Computed values

InGaAlAs3 (space group I4mm) | vdW-DF-cx (remark: doubtful: it includes the strain energy of another functional's geometry) | formation energy: -0.1 eV/atom
MgNiPtIn (space group P4/mmm) | SevenNet-0 (machine-learned potential) | formation energy: -0.4 eV/atom
Ti2NbMoSe8 (space group Cm) | HSE06 (remark: doubtful: it includes the strain energy of another functional's geometry) | formation energy: -1.0 eV/atom
ScTi5N6 (space group C2/m) | PET-MAD-S 1.6 (machine-learned potential) | formation energy: -2.0 eV/atom
WMoS4 (space group Amm2) | TM (remark: doubtful: it includes the strain energy of another functional's geometry) | formation energy: -1.0 eV/atom
Cd4S3Te (space group Cmmm) | r2SCAN | formation energy: -0.6 eV/atom
Li5AgSe4 (space group C2/m) | SCAN (remark: doubtful: it includes the strain energy of another functional's geometry) | formation energy: -1.0 eV/atom
Au5Ga3 (space group P4/mmm) | PBEsol+D3 (remark: doubtful: it includes the strain energy of another functional's geometry) | formation energy: -0.2 eV/atom
IrNi2Ge4 (space group R-3m) | PET-OMat-S (machine-learned potential) | formation energy: -0.2 eV/atom
CsRbSnF6 (space group P312) | LDA (remark: doubtful: it includes the strain energy of another functional's geometry) | formation energy: -2.9 eV/atom
MnPtCoGe (space group F-43m) | PBEsol | formation energy: -0.2 eV/atom
WO3 (space group P-421m) | LDA (remark: doubtful: it includes the strain energy of another functional's geometry) | formation energy: -2.5 eV/atom; vs observed: WO3 (P21/c): formation enthalpy -2.184 eV/atom
Cd2Zn5S7 (space group R3m) | PBEsol | formation energy: -0.7 eV/atom
In3Ga2BSb6 (space group P3m1) | PET-OMat-S (machine-learned potential) | formation energy: 0.1 eV/atom
n-decane (C10H22) | optB88-vdW (remark: doubtful: it includes the strain energy of another functional's geometry) | formation energy: -0.2 eV/atom
Rh5TlAl4 (space group P4/mmm) | BEEF-vdW (remark: doubtful: it includes the strain energy of another functional's geometry) | formation energy: -0.8 eV/atom